{"formula": "Hf2ZrSiC4", "sg": "P3m1, No. 156", "xc": "HSE", "theoretical smallest direct gap [eV]": 1.983, "hole mass (harmonic mean over directions) [m_e]": 0.881}
{"formula": "Fr4HfTe4", "sg": "I-42m, No. 121", "case": "(110) surface plane, 10.9 Å thick film", "xc": "r²SCAN", "theoretical smallest direct gap [eV]": 2.475}
{"formula": "SbAt3", "sg": "R-3, No. 148", "case": "freestanding sheet, number of layers: 1", "xc": "v2-sregTM", "theoretical smallest direct gap [eV]": 2.018}
{"formula": "In2TeSe", "sg": "P-3m1, No. 164", "xc": "HSE06+D3(BJ)", "theoretical smallest direct gap [eV]": 0.918}
{"formula": "Ga3NP2", "sg": "Imm2, No. 44", "xc": "r²SCAN", "theoretical smallest direct gap [eV]": 0.699}
{"formula": "In4AlN2As3", "sg": "R3m, No. 160", "case": "(11-20) surface plane, 7.8 Å thick film", "xc": "HSE12", "theoretical smallest direct gap [eV]": 1.244}
{"formula": "In2Ga4As3Sb3", "sg": "P31m, No. 157", "case": "(10-10) surface plane, 6.4 Å thick film", "xc": "HSE", "theoretical smallest direct gap [eV]": 1.542}
{"formula": "Sr2CuGaO3S", "sg": "P4/nmm, No. 129", "xc": "GGA-PBEsol", "theoretical smallest direct gap [eV]": 0.781, "measured": "band gap = 2.43 eV (powder, diffuse reflectance)"}